First-principles data

Crystal  Space group  Case  Theory  Remark  Result  experiment
Nb2Ta5Ti  I4/mmm  -  DFT (r2SCAN)  -  cell parameter a 6.591 Å; unit cell dimension c 6.598 Å  -
PdPt2Ti2  P4/mbm  (100) face, slab thickness = 10.9 Å  HISS+SOC  -  electronic DOS in a window of about ±0.2 eV centered on the Fermi energy 0.506 states/eV per atom  -
KSbSSe  Cm  -  r2SCAN0  -  computed band gap 2.27 eV  -
CuBaSe2  P4/nmm  (001) face, slab thickness = 9.4 Å  MACE-MPA-0 (machine-learned potential)  -  surface energy σ 0.17 J m⁻²  -
Zn3BeSe2S2  Cmm2  -  OFR2  -  mean atomic volume 19.4 Å³ per atom  -
AgTa8  I4/mmm  (110) face, slab thickness = 13.6 Å  r2SCAN+SOC  -  electronic DOS in a window of about ±0.2 eV centered on the Fermi energy 1.069 states/eV per atom  -
Cr6N2AsP  I-42m  -  PET-OMat-S (machine-learned potential)  -  mean atomic volume 10.9 Å³ per atom  -
Ga3MgBa  I-4m2  (100) face, slab thickness = 13.5 Å  hybrid DFT (HSE06)  -  electronic DOS in a window of about ±0.2 eV centered on the Fermi energy 0.377 states/eV per atom  -
AlGa2Mn3  Cmmm  (010) face, slab thickness = 11.4 Å  DFT (PBEsol)  -  surface energy σ 1.79 J m⁻²  -
InRuSc  P-62m  (10-10) face, slab thickness = 10.9 Å  PET-MAD-S 1.6 (machine-learned potential)  -  surface energy σ 1.53 J m⁻²  -
C15 ThMg2  -  La-on-Th substitution, 1 out of 8  hybrid DFT (HSE06)  -  electronic DOS in a window of about ±0.4 eV centered on the Fermi energy 0.831 states/eV per atom  -
Ga2MoTa2  P4/mbm  -  PET-OMAD-S (machine-learned potential)  -  mean atomic volume 15.7 Å³ per atom  -
InAl2PSb2  P3m1  (11-20) surface, 10.7 Å film  hybrid DFT (HSE06)  -  EA 4.04 eV  -
CuMg5  P-62m  (10-10) face, slab thickness = 4.6 Å  DFT (PBEsol)  doubtful  electronic DOS in a window of about ±0.2 eV centered on the Fermi energy 0.505 states/eV per atom  -
SnFe5  P-3m1  (10-10) face, slab thickness = 3.5 Å  DFT (r2SCAN)  -  electronic DOS in a window of about ±0.2 eV centered on the Fermi energy 0.636 states/eV per atom; largest on-site spin moment 3.031 Bohr magnetons  -
Mg5LaAg4  P4/mmm  -  r2SCAN+D3(BJ)+SOC  -  electronic DOS in a window of about ±0.4 eV centered on the Fermi energy 0.427 states/eV per atom  -
LaPdGa2Al4  P4/mmm  neutral Ga-on-Al antisite, 32-atom cell  DFT (r2SCAN)  -  electronic DOS in a window of about ±0.4 eV centered on the Fermi energy 0.222 states/eV per atom  -
MnO2  Pnnm  -  DFT (PBEsol)  -  electronic DOS in a window of about ±0.4 eV centered on the Fermi energy 0.272 states/eV per atom; largest on-site spin moment 2.255 Bohr magnetons  MnO2 (P42/mnm): ordered moment 2.34 μB (for Mn)
SnGe3  Pmm2  (110) surface, 10.6 Å film, hydrogen-capped  r2SCAN+D3(BJ)-ATM  -  E_vac − E_VBM 4.64 eV  -
Ba2GeBi2  C2/m  Ca-on-Ba substitution (10-fold site), 1 out of 12  DFT (PBEsol)  -  computed occupied-unoccupied gap 0.000 eV  -
Ir6Rh6TiAl3  Fmm2  -  DFT (PBEsol)  -  formation enthalpy -0.47 eV per atom  -
Sc2S2Se  Immm  -  DFT (LDA)  -  hole effective mass (harmonic mean over directions) 0.314 mₑ  -
tricopper silicide  -  thin film exposing the (0001) face, thickness ~8 Å, Au replacing the outermost Cu atoms  DFT (PBEsol)  -  computed band gap 0.00 eV  -
Zn5Mg3Se4Te4  Pm  neutral missing Te atom (site 1 of 4), cell size N_atoms = 32  GW (G0W0@PBEsol)  -  computed widest gap in the density of states around E_F 1.917 eV; computed occupied-unoccupied gap 1.917 eV  -